First-principles data

AsS (C2/c), at 3 GPa; r2SCAN+D3(BJ); volume per atom: 21.8 A^3/atom [observed: AsS (C2/c) at ambient pressure: volume 25.21 Å³/atom (diffraction)]
TiWO5 (Amm2), -3% biaxial strain in the (010) plane; SevenNet-l3i5 (machine-learned potential); E(ε) − E(0): 37.07 meV/atom; ⟨σ_∥⟩ (tension positive): -15.47 GPa
monoclinic MoSr3O6 (C2/m); r2SCAN; volume per atom: 14.9 A^3/atom
tetragonal Pt3CoFe4 (P4/mmm); HSE06; computed bandgap: 0.00 eV